DFT results

mBJ run on MgZnSe2 in R-3m, Li substituting for Zn, 1 in 7 finished: computed largest gap near EF = 1.755 eV, computed energy separation between the highest filled and lowest empty states = 0.000 eV
PBE+D3 run on antimonselite (Sb2Se3), As on the Se site (As_{Se}) (3-fold site), 4.17% As finished: computed largest gap near EF = 0.685 eV, computed energy separation between the highest filled and lowest empty states = 0.000 eV; vs observed: undoped Sb2Se3 (Pnma): band gap 1.2 eV (300 K)
HSE06 hybrid DFT run on AlInP2 in P-4m2, No. 115, neutral vacant P site (Va_{P}) (next to 4 Al), 32-atom cell (remark: doubtful) finished: computed largest gap near EF = 0.874 eV, total spin magnetic moment of the cell = 1 μ_B; vs observed: Al0.5In0.5P (alloy, F-43m): smallest direct gap 2.69 eV (film, 5 K)
AM05 run on ferroelectric orthorhombic HfO2, La on the Hf site (La_{Hf}), 1 in 8 finished: computed largest gap near EF = 3.950 eV, computed energy separation between the highest filled and lowest empty states = 0.000 eV; vs observed: HfO2 (phase not stated): band gap 6.0 eV (gate oxide)
DFT (PBE) run on CdS4Zn3 in P-43m, No. 215, Hg on the Zn site (Hg_{Zn}), 1 in 12 finished: computed largest gap near EF = 1.425 eV, computed energy separation between the highest filled and lowest empty states = 1.425 eV; vs observed: Cd0.25Zn0.75S (alloy, P63mc): band gap 3.2 eV (film, optical absorption)
BLYP run on cubic F2Sr in Fm-3m, No. 225, Se on the F site (Se_{F}), 1 in 16 finished: computed largest gap near EF = 4.350 eV, computed energy separation between the highest filled and lowest empty states = 0.000 eV
r2SCAN meta-GGA run on InAlPAs in Pmm2, Pb substituting for Al, 1 in 8 finished: computed largest gap near EF = 0.736 eV, computed energy separation between the highest filled and lowest empty states = 0.000 eV
HSE06+D3(BJ) run on sapphire (Al2O3), P on the O site (P_{O}), 1 in 24 finished: computed largest gap near EF = 2.677 eV, computed energy separation between the highest filled and lowest empty states = 2.206 eV, total spin magnetic moment of the cell = 1 μ_B, maximum site-projected spin moment = 0.313 μ_B; vs observed: undoped Al2O3 (α (corundum), R-3c): band gap 9.0 eV (approximate value)
PBE0 run on SnSi4C5 in R3m finished: computed largest gap near EF = 2.322 eV, computed energy separation between the highest filled and lowest empty states = 2.322 eV
r2SCAN meta-GGA run on Ag2GaAlS4 in I-4, Co substituting for Ga, 1 in 5 finished: computed largest gap near EF = 0.638 eV, computed energy separation between the highest filled and lowest empty states = 0.135 eV
GFN1-xTB (tight binding) run on Ge3Si13 in Cm, No. 8 finished: computed largest gap near EF = 0.442 eV, computed energy separation between the highest filled and lowest empty states = 0.442 eV
DFT (PBEsol) run on Li2NbO6Ta in R3, No. 146, neutral Nb-on-Ta antisite defect (Nb_{Ta}), 40-atom cell finished: computed largest gap near EF = 3.444 eV, computed energy separation between the highest filled and lowest empty states = 3.444 eV
PBE+rVV10L run on S3SeW2 in P3m1, No. 156 finished: computed largest gap near EF = 0.803 eV, computed energy separation between the highest filled and lowest empty states = 0.803 eV
HSE06@PBE run on Al2SiO5 in Pnnm, neutral O interstitial, 32-atom cell finished: computed largest gap near EF = 5.396 eV, computed energy separation between the highest filled and lowest empty states = 5.396 eV; vs observed: undoped Al2SiO5 (andalusite, Pnnm): band gap 9.2 eV (300 K, normal-incidence specular reflectance)
DFT (PBEsol) run on AlCSSc in Pmm2, No. 25, neutral Al-on-Sc antisite defect (Al_{Sc}), 32-atom cell finished: computed largest gap near EF = 0.638 eV, computed energy separation between the highest filled and lowest empty states = 0.638 eV
r2SCANh run on BiS2Sb3Te4 in Cm, No. 8 finished: computed largest gap near EF = 0.224 eV, computed energy separation between the highest filled and lowest empty states = 0.224 eV
HSE06@PBE run on AlGaInN3 in P3m1, No. 156 finished: computed largest gap near EF = 1.786 eV, computed energy separation between the highest filled and lowest empty states = 1.786 eV
DFT (PBE) run on Ba3In2O6 in I4/mmm, No. 139, F on the O site (F_{O}) (next to 1 In), 8.33% F (remark: doubtful) finished: computed largest gap near EF = 0.639 eV; vs observed: undoped Ba3In2O6 (tetragonal, I4/mmm): band gap 2.8 eV (powder)
GFN1-xTB (tight binding) run on Ge3Si in P3m1, No. 156, neutral Si-on-Ge antisite defect (Si_{Ge}) (next to 3 Ge and 1 Si), 36-atom cell finished: computed largest gap near EF = 0.207 eV, computed energy separation between the highest filled and lowest empty states = 0.207 eV
optB88-vdW run on S3Sb4Te3 in P1, No. 1, neutral vacant Te site (Va_{Te}) (site 3 of 3), 40-atom cell finished: computed largest gap near EF = 0.343 eV, computed energy separation between the highest filled and lowest empty states = 0.343 eV
RPBE+D3 run on GeN8Si5 in Pm, No. 6, C on the N site (C_{N}) (site 3 of 8), 1 in 16 finished: computed largest gap near EF = 2.675 eV, computed energy separation between the highest filled and lowest empty states = 0.709 eV
DFT (PBE) run on AlGaIn2O6 in P-6m2, No. 187, Zr on the In site (Zr_{In}), 1 in 6 finished: computed largest gap near EF = 1.868 eV, computed energy separation between the highest filled and lowest empty states = 0.000 eV
LAK run on CuKS3Zr in Cmcm, No. 63 finished: computed largest gap near EF = 0.930 eV, computed energy separation between the highest filled and lowest empty states = 0.930 eV; vs observed: optical gap 1.4 eV (at an unstated temperature, by diffuse reflectance, on a powder)
r2SCAN+D3(BJ)-ATM run on Hf2ZrSe6 in C2/m finished: computed largest gap near EF = 0.751 eV, computed energy separation between the highest filled and lowest empty states = 0.751 eV